## InFeZr₂(110) slab (P4/mmm), 4.4 Å thick
DFT (LDA) results
remark: doubtful
mean density of states in a window of roughly ±0.2 eV centred on EF: 0.920 states/eV per atom
largest on-site spin moment: 0.000 μB

## Zn₃HgSe₂Te₂ (R3m)
MACE-MPA-0 (machine-learned potential) results
elastic modulus C44: 15.92 GPa
Poisson's ratio (Voigt–Reuss–Hill average): 0.319

## Zn₃ZrSc(010) slab (Cmcm), 12.7 Å thick
DFT (PBEsol) results
electron work function: 3.10 eV

## In₈As₇Sb (I4̄2m), substitutional zinc on the indium site (next to 3 As and 1 Sb), 1 out of 16
DFT (r2SCAN) results
cell parameter a: 6.116 Å
c-axis length: 24.65 Å
average distance from the dopant site to its 4 nearest neighbors: 2.523 Å
change in cell volume per atom: -1.625 %

## MnBaAs₂O₈(110) slab (C2/m), 8.9 Å thick
DFT (r2SCAN) results
remark: not the ground state
E_vac − E_CBM: 4.80 eV

## La7Bi3N2 (I4/mmm), neutral Bi-on-La antisite (site 1 of 3), 24-atom cell
HISS results
mean density of states in a window of roughly ±0.4 eV centred on EF: 0.546 states/eV per atom

## Al₃AgPt₄Y₂ (P4̄m2), substitutional zinc on the aluminum site (8-fold site), 6.67% Zn-doped
DFT (r2SCAN) results
mean density of states in a window of roughly ±0.4 eV centred on EF: 0.427 states/eV per atom

## Ti2IrRh5 (I4/mmm)
DFT (PBEsol) results
mean density of states in a window of roughly ±0.4 eV centred on EF: 0.863 states/eV per atom
ΔE_mix vs. Pm3̄m TiIr₃ and Pm3̄m TiRh₃: -2.256 meV atom⁻¹

## Pt₃V₂ (I4/mmm)
TM results
remark: doubtful: it includes the strain energy of another functional's geometry
formation energy from the elements: -0.54 eV/atom

## Ti₂NbTe₆ (C2/m), free-standing 2D crystal, layer number N = 1
r2SCAN+D3(BJ) results
mean density of states in a window of roughly ±0.2 eV centred on EF: 0.560 states/eV per atom

## AgAuTe (C2/m), (001) surface, 5.6 Å film
hybrid DFT (HSE06) results
remark: doubtful
calculated lowest direct band-gap energy E_dir: 1.027 eV

## CuS₂C₂O₆F₆ (P1̄), free-standing 2D crystal, 2 monolayers
HISS results
net spin moment: 0.06 Bohr magnetons per atom

## Hf3ZrS6Se2 (P3m1), neutral Hf vacancy (site 2 of 3), 48-atom cell, from the pure elements
rVV10 results
formation energy E_f: 7.04 eV

## Al₂Cr₂V₃ (R3̄m), neutral missing chromium atom, supercell of 28 atoms
GAM results
remark: doubtful
mean density of states in a window of roughly ±0.4 eV centred on EF: 0.888 states/eV per atom
spin polarization near the Fermi level: 10.62 %
M_tot per cell: 2.661 μB
largest on-site spin moment: 1.909 μB

## Ti₄CSb₂, (001)-oriented slab, roughly 14 angstroms thick, using the ordered phase's crystallographic axes
hybrid DFT (HSE06) results
mean density of states in a window of roughly ±0.2 eV centred on EF: 0.532 states/eV per atom

## CaSrBa₂Se₄ (P2/m)
r2SCAN-L results
directionally averaged hole effective mass (harmonic mean): 0.557 m_0

## Al₂MgO₄ (Cmcm), substitutional iron on the magnesium site, 1 out of 6
hybrid DFT (HSE06) results
calculated occupied-unoccupied gap: 3.942 eV
M_tot per cell: 4 μB
largest on-site spin moment: 3.670 μB

## NaO₃(110) slab (Imm2), 13.4 Å thick
DFT (PBEsol) results
remark: doubtful: the cells may differ in a second way, such as a distortion that only some of them made, so their differences needn't come from the stated change
specific surface energy: 0.09 J m⁻²

## CuTi₆Te₂(101̄0) slab (P6̄2m), 6.1 Å thick
PET-MAD-S 1.6 (machine-learned potential) results
specific surface energy: 1.38 J m⁻²

## Cs2SCl4Br2 (I4/mmm), Se substituting for Br, 1 in 8
DFT (r2SCAN) results
M_tot per cell: 1 μB
largest on-site spin moment: 0.451 μB

## Pd₃Ti₂ (Cmcm)
hybrid DFT (HSE06) results
calculated VBM–CBM gap: 0.00 eV

## CaY4Pt5 (P4/mmm), (101) surface, 13.5 Å film
DFT (r2SCAN) results
specific surface energy: 1.55 J m⁻²

## wolframite-type NiMoO4 (P2/c), Bi substituting for Mo, 1 in 8
r2SCAN0 results
remark: not the ground state
calculated maximum gap around the Fermi energy: 2.425 eV
calculated occupied-unoccupied gap: 0.000 eV
M_tot per cell: 15 μB
largest on-site spin moment: 1.768 μB
observed: undoped NiMoO4 (P2/c): band gap 1.7 eV (polycrystal, 295 K, optical reflectance edge)

## ZrCo4Au (F-43m), Al substituting for Co, 1 in 16
hybrid DFT (HSE06) results
mean density of states in a window of roughly ±0.4 eV centred on EF: 0.305 states/eV per atom
spin polarization near the Fermi level: 4.06 %
largest on-site spin moment: 2.096 μB

## CsRb4Br5 (Immm)
hybrid DFT (HSE06) results
volume per atom: 43.9 Å³ per atom

## Bi₃CuO₆(110) slab (P2/m), 12.6 Å thick
DFT (r2SCAN) results
E_vac − E_CBM: 4.82 eV

## TiSnO₃(010) slab (P2₁/m), 3.7 Å thick
DFT (r2SCAN) results
calculated lowest direct band-gap energy E_dir: 3.191 eV

## Co8Ga (I4/mmm), Zn substituting for Co (next to 11 Co and 1 Ga), 6.25% Zn
DFT (r2SCAN) results
mean density of states in a window of roughly ±0.4 eV centred on EF: 0.741 states/eV per atom
spin polarization near the Fermi level: -62.22 %
M_tot per cell: 25.39 μB
largest on-site spin moment: 1.783 μB

## Zr₂BiNaO₆ (R3), substitutional nitrogen on the oxygen site (4-fold site), 1 out of 18
hybrid DFT (HSE06) results
calculated maximum gap around the Fermi energy: 2.209 eV
calculated occupied-unoccupied gap: 2.209 eV
M_tot per cell: 1 μB
largest on-site spin moment: 0.759 μB

## SnCuPd₄(010) slab (C2/m), 17.2 Å thick
DFT (r2SCAN) results
⟨dNN⟩: 2.702 Å
geometric slab thickness excluding atomic radii: 15.69 Å
shortest interatomic distance: 2.673 Å

## orthorhombic InAgSe₂(100) slab, 3.7 Å thick
DFT (PBEsol) results
E_vac − E_CBM: 3.94 eV

## NaCdPS4 (I-4), (100) surface, 12.8 Å film
DFT (LDA) results
calculated lowest direct band-gap energy E_dir: 2.435 eV